Crystal  Symmetry  System  lab value  Method  Remark  Highest optical phonon frequency at Γ [cm^-1]
ordered Zn₀.₂₅Hg₀.₇₅Se  I4̄2m  -  -  Stillinger-Weber (force field)  without LO-TO splitting  294
CsRb3K2Tl2Te4  Pm  -  -  hybrid DFT (HSE06)  without LO-TO splitting  122
Hg₂Zn₃S₄Se  Imm2  -  -  DFT (PBEsol)  without LO-TO splitting  304
Sc-Co-Ni-Zn compound Sc₆CoNi₃Zn₂  I4mm  (001)-plane biaxial strain: +1.6%  -  MACE-MPA-0 (machine-learned potential)  without LO-TO splitting  223
Ti-Au compound Ti₂Au₃  C2/m  -  -  DFT (PBEsol)  without LO-TO splitting  229
magnesium europium arsenide (Mg₂EuAs₂)  P3̄m1  (0001)-plane biaxial strain: -1.5%, cell clamped out of plane  -  DFT (r2SCAN)  without LO-TO splitting  289
titanium sulfide (TiS₂)  P6₃mc  (0001)-plane biaxial strain: +2.4%  -  rVV10  without LO-TO splitting  347
zirconium platinum hydride (Zr₂PtH₂)  I4/mmm  -  -  HISS  without LO-TO splitting  1191
MoPt2-type VPt₂  Immm  -  -  DFT (r2SCAN)  without LO-TO splitting  231
Ca-Zn compound CaZn  Cmcm  -  -  DFT (r2SCAN)  without LO-TO splitting  185
hexagonal diamond Sn  -  -  Sn (beta-Sn, body-centred tetragonal, I41/amd): highest zone-centre phonon 125.1 cm⁻¹ (300 K, Raman scattering)  DFT (PBEsol)  without LO-TO splitting  188
Sn3Ge8Si  P3m1  -  -  DFT (PBEsol)  without LO-TO splitting  359
barium osmium oxide (BaOs₂O₆)  P3̄1m  -  -  BEEF-vdW  without LO-TO splitting  639
Sc-Zn compound ScZn₂  P6/mmm  (0001)-plane biaxial strain: -3%  -  PET-OMat-S (machine-learned potential)  without LO-TO splitting  244
HgB2C8N8  P-3m1  +3% biaxial strain in the (0001) plane  -  rVV10  without LO-TO splitting  2252
LuTa2Ge2  I4/mmm  -  -  DFT (PBEsol)  without LO-TO splitting  305